Computed values

## CaPbSb4O12 [P-31m], -1% strain applied along the [1-100] axis
GGA-PBEsol results
lattice parameter a: 5.250 Å
lattice parameter c: 10.42 Å
crystal density: 6.140 g/cc
average nearest-neighbor distance ⟨dNN⟩: 2.046 Å
shortest Ca nearest-neighbour distance: 2.391 Å
distance from calcium to the furthest atom in its first coordination sphere: 2.400 Å

## bismuth monotelluride [R-3m]
GGA-PBE results
lattice parameter a: 4.838 Å
lattice parameter c: 9.986 Å
crystal density: 8.284 g/cc
average nearest-neighbor distance ⟨dNN⟩: 3.251 Å
shortest Bi nearest-neighbour distance: 3.251 Å
distance from bismuth to the furthest atom in its first coordination sphere: 3.251 Å
measured: BiTe (tsumoite, P-3m1): density 8.23 g/cm³ (calculated from X-ray cell)

## SnGe [I212121]
GGA-PBEsol results
lattice parameter a: 6.106 Å
length of lattice vector b: 6.110 Å
lattice parameter c: 12.21 Å
crystal density: 5.581 g/cc
average nearest-neighbor distance ⟨dNN⟩: 2.578 Å
shortest Sn nearest-neighbour distance: 2.628 Å

## MoWS3Te [P21/m]
r2SCAN+rVV10 results
lattice parameter a: 5.616 Å
length of lattice vector b: 3.256 Å
lattice parameter c: 13.25 Å
crystal density: 6.906 g/cc
average nearest-neighbor distance ⟨dNN⟩: 2.453 Å
conventional unit-cell parameter β: 92.30 degrees

## CaMgSi [Pnma], +1.6% uniaxial strain along [001]
GGA-PBE results
lattice parameter a: 7.451 Å
length of lattice vector b: 4.418 Å
lattice parameter c: 8.428 Å
crystal density: 2.214 g/cc
average nearest-neighbor distance ⟨dNN⟩: 2.873 Å
shortest Si nearest-neighbour distance: 2.753 Å
measured: CaMgSi (Pnma): a = 7.476, b = 4.426, c = 8.301 Å (powder XRD, on the paper's own axes)

## silver aluminum telluride [Amm2]
PBE+D3(BJ) results
lattice parameter a: 3.907 Å
length of lattice vector b: 3.896 Å
lattice parameter c: 13.70 Å
crystal density: 6.212 g/cc
average nearest-neighbor distance ⟨dNN⟩: 2.768 Å

## W4MoC5 [Cm], -2% uniaxial strain along [010]
r²SCAN results
lattice parameter a: 7.626 Å
length of lattice vector b: 2.858 Å
lattice parameter c: 9.927 Å
crystal density: 14.34 g/cc
average nearest-neighbor distance ⟨dNN⟩: 2.189 Å
shortest W nearest-neighbour distance: 2.187 Å

## GaInSSe [P3m1]
PBE+D3(BJ) results
lattice parameter a: 3.820 Å
lattice parameter c: 32.12 Å
crystal density: 4.835 g/cc
average nearest-neighbor distance ⟨dNN⟩: 2.505 Å
shortest Se nearest-neighbour distance: 2.487 Å
distance from selenium to the furthest atom in its first coordination sphere: 2.618 Å

## Mo3W4 [Fmmm], (001) plane strained biaxially by -0.5%
GGA-PBEsol results
lattice parameter a: 3.129 Å
length of lattice vector b: 4.436 Å
lattice parameter c: 31.21 Å
crystal density: 15.68 g/cc
average nearest-neighbor distance ⟨dNN⟩: 2.715 Å
shortest Mo nearest-neighbour distance: 2.715 Å

## Co2CaO4 [Cmcm], (001) plane strained biaxially by -0.75%
LDA results
lattice parameter a: 2.875 Å
length of lattice vector b: 9.259 Å
lattice parameter c: 9.411 Å
crystal density: 5.886 g/cc
average nearest-neighbor distance ⟨dNN⟩: 1.920 Å
shortest Co nearest-neighbour distance: 1.840 Å

## Pt2SnS6, 2D form
r²SCAN results
lattice parameter a: 3.584 Å
length of lattice vector b: 18.53 Å
average nearest-neighbor distance ⟨dNN⟩: 2.408 Å
vertical height h between the lowest and highest atoms: 2.813 Å

## Ti3SrBa2O9 [P-3m1]
GGA-PBE results
lattice parameter a: 5.664 Å
lattice parameter c: 6.929 Å
crystal density: 5.606 g/cc
average nearest-neighbor distance ⟨dNN⟩: 2.164 Å

## HfSiC2 [R3m]
GGA-PBEsol results
lattice parameter a: 3.282 Å
lattice parameter c: 66.60 Å
crystal density: 7.395 g/cc
average nearest-neighbor distance ⟨dNN⟩: 1.972 Å
shortest Hf nearest-neighbour distance: 2.080 Å
distance from hafnium to the furthest atom in its first coordination sphere: 2.214 Å

## Re2AuNaO8 [I-4]
r²SCAN results
lattice parameter a: 5.378 Å
lattice parameter c: 11.49 Å
crystal density: 7.196 g/cc
average nearest-neighbor distance ⟨dNN⟩: 1.872 Å

## MnCa2P2O9 [C2/c]
PBE+U results
lattice parameter a: 7.134 Å
length of lattice vector b: 15.42 Å
lattice parameter c: 6.717 Å
conventional unit-cell parameter β: 120.4 degrees

## Sn3Si2GeSe12 [P2], at 2.5 GPa
GGA-PBE results
lattice parameter a: 7.505 Å
length of lattice vector b: 6.198 Å
lattice parameter c: 10.42 Å
crystal density: 4.909 g/cc
average nearest-neighbor distance ⟨dNN⟩: 2.386 Å
first-shell ⟨d⟩ at the Se site: 2.590 Å

## Cd6TeS3Se2 [Cm]
r²SCAN results
lattice parameter a: 15.87 Å
length of lattice vector b: 4.307 Å
lattice parameter c: 10.21 Å
crystal density: 5.215 g/cc
average nearest-neighbor distance ⟨dNN⟩: 2.600 Å
conventional unit-cell parameter β: 105.4 degrees

## B6N5P [Cm]
PBE+D3(BJ) results
lattice parameter a: 13.11 Å
length of lattice vector b: 2.569 Å
lattice parameter c: 8.754 Å
crystal density: 2.111 g/cc
average nearest-neighbor distance ⟨dNN⟩: 1.481 Å
conventional unit-cell parameter β: 117.8 degrees

## SnGe2SiO8 [P-1], (001) plane strained biaxially by +2%
GGA-PBEsol results
lattice parameter a: 4.564 Å
length of lattice vector b: 5.408 Å
lattice parameter c: 5.271 Å
crystal density: 5.866 g/cc
average nearest-neighbor distance ⟨dNN⟩: 1.858 Å
shortest O nearest-neighbour distance: 1.802 Å

## Pt16Fe7Gd6 [Fm-3m]
PBE+U results
lattice parameter a: 12.66 Å

## magnesium oxide [P42/mnm]
GGA-PBEsol results
lattice parameter a: 5.506 Å
lattice parameter c: 3.275 Å
crystal density: 2.697 g/cc
average nearest-neighbor distance ⟨dNN⟩: 1.954 Å
shortest Mg nearest-neighbour distance: 1.954 Å
distance from magnesium to the furthest atom in its first coordination sphere: 1.998 Å
measured: MgO (periclase, Fm-3m): density 3.6 g/cm³ (298 K)

## FeCo9 [Amm2], at 6 GPa
GGA-PBE results
lattice parameter a: 4.023 Å
length of lattice vector b: 2.476 Å
lattice parameter c: 21.41 Å
crystal density: 9.128 g/cc
average nearest-neighbor distance ⟨dNN⟩: 2.461 Å
shortest Fe nearest-neighbour distance: 2.472 Å

## theta-tantalum nitride [P-6m2], +1.6% strain applied along the [1-100] axis
GGA-PBEsol results
lattice parameter a: 2.958 Å
lattice parameter c: 2.867 Å
crystal density: 15.05 g/cc
average nearest-neighbor distance ⟨dNN⟩: 2.218 Å
shortest Ta nearest-neighbour distance: 2.218 Å
distance from tantalum to the furthest atom in its first coordination sphere: 2.234 Å
measured: unstrained TaN (WC type, P-6m2): a = 2.936, c = 2.886 Å; unstrained TaN (hexagonal, P-62m): density 14.1 g/cm³ (directly measured, not X-ray density)

## FeMnY2O6 [P-6m2], at 4 GPa
GGA-PBEsol results
remark: not the ground state
lattice parameter a: 3.538 Å
lattice parameter c: 11.04 Å
crystal density: 5.337 g/cc
average nearest-neighbor distance ⟨dNN⟩: 1.956 Å
shortest Fe nearest-neighbour distance: 1.831 Å
distance from iron to the furthest atom in its first coordination sphere: 2.043 Å

## Ge2ZrSnO6 [R3m]
GGA-PBEsol results
lattice parameter a: 5.750 Å
lattice parameter c: 14.64 Å
crystal density: 5.363 g/cc
average nearest-neighbor distance ⟨dNN⟩: 2.001 Å
shortest Sn nearest-neighbour distance: 2.019 Å
distance from tin to the furthest atom in its first coordination sphere: 2.153 Å

## Ba2MnNiO6 [P4/mmm], -1% uniaxial strain along [110]
GGA-PBE results
lattice parameter a: 3.907 Å
lattice parameter c: 8.132 Å
crystal density: 6.478 g/cc
average nearest-neighbor distance ⟨dNN⟩: 2.100 Å
shortest O nearest-neighbour distance: 1.908 Å
distance from oxygen to the furthest atom in its first coordination sphere: 1.954 Å

## TiZrBa2O6 [P4/mmm]
GGA-PBEsol results
lattice parameter a: 5.747 Å
lattice parameter c: 4.100 Å
crystal density: 6.251 g/cc
average nearest-neighbor distance ⟨dNN⟩: 2.173 Å
shortest O nearest-neighbour distance: 1.967 Å
distance from oxygen to the furthest atom in its first coordination sphere: 2.097 Å

## 3R-molybdenum disulfide, +2% strain applied along the [0001] axis
PBE+D3(BJ) results
lattice parameter a: 3.149 Å
lattice parameter c: 18.32 Å
crystal density: 5.069 g/cc
average nearest-neighbor distance ⟨dNN⟩: 2.400 Å
shortest S nearest-neighbour distance: 2.400 Å
distance from sulfur to the furthest atom in its first coordination sphere: 2.400 Å
measured: unstrained MoS2 (3R, R3m): a = 3.16, c = 18.33 Å, density 5.0098 g/cm³ (single crystal)

## cubic zirconium monophosphide, at 7.5 GPa
r²SCAN results
lattice parameter a: 5.206 Å
crystal density: 5.752 g/cc
average nearest-neighbor distance ⟨dNN⟩: 2.603 Å
shortest P nearest-neighbour distance: 2.603 Å
distance from phosphorus to the furthest atom in its first coordination sphere: 2.603 Å
volume change: -4.686 %
measured: ZrP (NaCl type, Fm-3m) at ambient pressure: a = 5.27 Å; ZrP (α, Fm-3m) at ambient pressure: density 5.43 g/cm³ (X-ray)

## In2SrAs2 [P63/mmc], -3.6% strain applied along the [11-20] axis
r²SCAN results
lattice parameter a: 4.241 Å
lattice parameter c: 18.38 Å
crystal density: 5.543 g/cc
average nearest-neighbor distance ⟨dNN⟩: 2.779 Å
shortest In nearest-neighbour distance: 2.690 Å
distance from indium to the furthest atom in its first coordination sphere: 2.790 Å
measured: unstrained In2SrAs2 (hexagonal EuIn2P2 type, P63/mmc): a = 4.222, c = 18.11 Å (single crystal, 200 K, single-crystal X-ray diffraction)

## Al8Cu3Ni2Co3 [Pmm2], at 10 GPa
GGA-PBEsol results
lattice parameter a: 2.818 Å
length of lattice vector b: 5.667 Å
lattice parameter c: 11.35 Å
crystal density: 6.417 g/cc
average nearest-neighbor distance ⟨dNN⟩: 2.426 Å
shortest Ni nearest-neighbour distance: 2.415 Å

## Sn2S3Se [P3m1]
PBE+D3(BJ) results
lattice parameter a: 3.709 Å
lattice parameter c: 11.76 Å
crystal density: 4.891 g/cc
average nearest-neighbor distance ⟨dNN⟩: 2.612 Å
shortest Sn nearest-neighbour distance: 2.592 Å
distance from tin to the furthest atom in its first coordination sphere: 2.688 Å